{"formula": "NiRb3O2", "sg": "P4_2/mnm, No. 136", "case": "FM spin arrangement", "xc": "MS-B86bl", "total magnetic moment per atom [Bohr magnetons per atom]": 0.2}
{"formula": "MoTi", "sg": "P4/nmm, No. 129", "xc": "DFT-HSE06", "computed bandgap energy [eV]": 0.0}
{"formula": "MnMoO4", "sg": "C2/c", "xc": "rVV10", "remark": "not the ground state", "VRH shear modulus G [GPa]": 30.65, "E_Hill [GPa]": 78.60, "maximum spin magnetic moment on a single atom [μ_B]": 4.089, "isotropic Poisson ratio (VRH)": 0.282}
{"formula": "AlHfGe", "sg": "Cmcm, No. 63", "case": "biaxial ε∥ = -0.75%, (001) plane", "xc": "DFT-r2SCAN", "cell parameter a [Å]": 3.813, "cell length b [Å]": 14.34, "c [Å]": 3.848, "density [g cm⁻³]": 8.781, "average nearest-neighbor distance [Å]": 2.718, "distance from hafnium to the closest atom in its first coordination shell [Å]": 2.723}
{"formula": "CdMg3O4", "sg": "R-3m, No. 166", "xc": "DFT-r2SCAN", "E_form [eV/atom]": -2.5}
{"formula": "Ta2ZnTiLa2O2", "sg": "P-4m2, No. 115", "xc": "GAM", "average volume per atom [A^3/atom]": 22}
{"formula": "PbO", "sg": "Amm2, No. 38", "measured": "PbO (P4/nmm): smallest direct gap = 2.84 eV (300 K, optical absorption)", "xc": "evGW@r2SCAN", "computed smallest direct gap [eV]": 2.927}
{"formula": "GaCd2NaO4", "sg": "I-42m, No. 121", "xc": "vdW-DF3-opt1", "average volume per atom [A^3/atom]": 14}
{"formula": "HfTi3C4", "sg": "Cmmm, No. 65", "case": "biaxial ε∥ = -2%, (001) plane", "xc": "DFT-r2SCAN", "computed bandgap energy [eV]": 0.0}
{"formula": "V3WS2Se6", "sg": "P3m1, No. 156", "case": "at the lattice parameters of WMo3S2Se6", "xc": "DFT-HSE06", "total magnetic moment per atom [Bohr magnetons per atom]": 0.3}
{"formula": "Pt4K2SeS5", "sg": "Cm, No. 8", "xc": "GW (G0W0@HSE06)", "computed smallest direct gap [eV]": 2.440}
{"formula": "K5RbAs2", "sg": "P3m1, No. 156", "xc": "DFT-HSE06", "computed bandgap energy [eV]": 0.7}
{"formula": "LuYSb", "sg": "P4/nmm, No. 129", "xc": "v2-sregTM", "computed bandgap energy [eV]": 0.0}
{"formula": "ScLaO", "sg": "P4/nmm, No. 129", "xc": "DFT-r2SCAN", "bulk modulus B0 [GPa]": 54}
{"formula": "Al2Ca", "sg": "R-3m, No. 166", "case": "at the lattice parameters of CaSn2", "xc": "AM05", "DOS within ~0.2 eV of EF [states/eV per atom]": 1.007, "avg. Fermi velocity vF [10⁵ m/s]": 4.044}
{"formula": "Cu5Ti3", "sg": "Cmmm, No. 65", "xc": "BEEF-vdW", "DOS within ~0.2 eV of EF [states/eV per atom]": 1.204}
{"formula": "Pb5SSe4", "sg": "I4/m, No. 87", "xc": "mTASK", "computed bandgap energy [eV]": 1.3}
{"formula": "HfV4SiN2", "sg": "P-6m2, No. 187", "xc": "vdW-DF3-opt2", "E_form [eV/atom]": -0.8}
{"formula": "Nb2SC MAX phase", "sg": "P63/mmc", "xc": "DFT (LDA)", "remark": "doubtful: it includes the strain energy of another functional's geometry", "E_form [eV/atom]": -1.0}
{"formula": "MnP-type VS", "case": "biaxial ε∥ = -0.8%, (010) plane", "xc": "DFT-PBEsol", "DOS within ~0.2 eV of EF [states/eV per atom]": 0.884, "strain energy [meV/atom]": 1.810, "mean in-plane stress σ∥ (positive = tensile) [GPa]": -2.766}
{"formula": "Zn6AuMn", "sg": "P4/mmm, No. 123", "case": "spin-restricted", "xc": "DFT-r2SCAN", "DOS within ~0.4 eV of EF [states/eV per atom]": 0.634}
{"formula": "Cu7Rh", "sg": "P2/m, No. 10", "xc": "DFT-PBEsol", "density [g cm⁻³]": 9.707, "average nearest-neighbor distance [Å]": 2.521, "cell parameter a [Å]": 4.392, "cell length b [Å]": 2.567, "c [Å]": 8.464, "conventional unit cell angle β [deg]": 100.9}
{"formula": "Pb6Ge3Si5", "sg": "R3m, No. 160", "xc": "DFT-r2SCAN", "E_form [eV/atom]": 0.3}
{"formula": "AlNb4", "sg": "Fmmm, No. 69", "case": "-0.75% uniaxial deformation along [001]", "xc": "DFT-r2SCAN", "average volume per atom [A^3/atom]": 17}
{"formula": "VNbBr6", "sg": "Fm-3m, No. 225", "case": "at 2 GPa", "xc": "TM", "total magnetic moment per atom [Bohr magnetons per atom]": 0.2}
{"formula": "MoW4Nb3", "sg": "P4/mmm, No. 123", "case": "-3% uniaxial deformation along [110]", "xc": "DFT (LDA)", "DOS within ~0.2 eV of EF [states/eV per atom]": 0.487}
{"formula": "ZrTi2Pd5", "sg": "P4mm", "xc": "DFT-HSE06", "computed bandgap energy [eV]": 0.0}
{"formula": "SnTi2Hf2S10", "sg": "C2/m, No. 12", "xc": "rev-vdW-DF2", "average volume per atom [A^3/atom]": 21}
{"formula": "Al3Ti9C2N", "sg": "P-3m1, No. 164", "xc": "DFT-r2SCAN", "cell parameter a [Å]": 5.871, "c [Å]": 7.192, "density [g cm⁻³]": 4.252, "average nearest-neighbor distance [Å]": 2.244, "distance from nitrogen to the closest atom in its first coordination shell [Å]": 2.065, "distance from N to its farthest first-shell neighbor [Å]": 2.065}
{"formula": "Hg2Pb2S3Te", "sg": "Amm2, No. 38", "xc": "DFT-r2SCAN", "conduction-band effective mass [m_e]": 0.33}
{"formula": "CoNiP", "sg": "P4/nmm", "xc": "DFT-HSE06", "DOS within ~0.2 eV of EF [states/eV per atom]": 0.070}
{"formula": "TaS2", "sg": "R-3m, No. 166", "case": "at 6 GPa", "measured": "TaS2 (Fmm2) at ambient pressure: volume = 35.06 Å³/atom (diffraction)", "xc": "vdW-DF-cx", "average volume per atom [A^3/atom]": 17}